Calculated properties

As measured, unstrained ZnS (16-layer polytype, P63mc) has a volume of 19.78 Å³/atom (diffraction). Stillinger-Weber (force field) predicts that ZnS [P3m1] (-3% biaxial strain in the (0001) plane) has an average volume per atom of 19.3 Å^3/atom.
GGA-PBEsol predicts that Si2GeO6 [C222] (under biaxial strain of +2% in the (100) plane) has an average volume per atom of 14.9 Å^3/atom.
GGA-PBEsol predicts that InAlO3 [R32] (+3% [1-100] uniaxial strain) has an average volume per atom of 10.7 Å^3/atom.
GGA-PBEsol gives BaSrTi2O6 [R3m] an average volume per atom of 12.3 Å^3/atom.
When unstrained SiO2 (C2221) is measured, the volume is 15.08 Å³/atom (diffraction). Tersoff (force field) gives orthorhombic tridymite (SiO2) [C2221] (+1.2% uniaxial strain along [100]) an average volume per atom of 15.8 Å^3/atom.
SevenNet-l3i5 (machine-learned potential) gives ordered Sn0.25Si0.75O2 [Immm] (under biaxial strain of -1% in the (001) plane) an average volume per atom of 8.9 Å^3/atom.
GGA-PBE gives YLuAl2O6 [I-42m] (at 10 GPa) an average volume per atom of 9.7 Å^3/atom.
PET-OMAD-S (machine-learned potential) gives AuAg [R-3m] (CuPt-type input structure) an average volume per atom of 16.7 Å^3/atom.
PBE+U gives CaMn4O9 [P4/n] an average volume per atom of 12.7 Å^3/atom.
In experiments on HgS (F-43m), the volume is 25.05 Å³/atom (diffraction). Stillinger-Weber (force field) predicts that β-HgS has an average volume per atom of 25.1 Å^3/atom.
GGA-PBE predicts that Sc2InN3 [P-3m1] (under biaxial strain of +2% in the (0001) plane) has an average volume per atom of 12.3 Å^3/atom.
LDA predicts that GaAlAsSb [R3m] has an average volume per atom of 25.3 Å^3/atom.
Experimentally, unstrained CdO (Fm-3m) has a volume of 12.94 Å³/atom (diffraction). LAK predicts that CdO [F-43m] (under biaxial strain of -0.75% in the (001) plane) has an average volume per atom of 17.1 Å^3/atom.
GGA-PBE gives CoTe [P63/mmc] an average volume per atom of 17.5 Å^3/atom.
r²SCAN gives GaAlPSb [P3m1] an average volume per atom of 24.4 Å^3/atom.
MACE-MPA-0 (machine-learned potential) predicts that InScO3 [P63/mmc] (under biaxial strain of +0.5% in the (0001) plane) has an average volume per atom of 13.3 Å^3/atom.